DFT results

lithium silver indium telluride (LiAgIn2Te4) (I-4); DFT-PBEsol; mean atomic volume 32.7 A^3/atom
Fe9NiPtPd intermetallic (Pm); PET-OMat-S (machine-learned potential); mean atomic volume 12.5 A^3/atom
K4ClBr3 (Cmmm); PET-MAD-S 1.6 (machine-learned potential); mean atomic volume 30.4 A^3/atom
rhombohedral bismuth ferrite; SevenNet-l3i5 (machine-learned potential) (remark: not the ground state); mean atomic volume 12.9 A^3/atom [experiment: volume = 12.36 Å³/atom (296 K, diffraction)]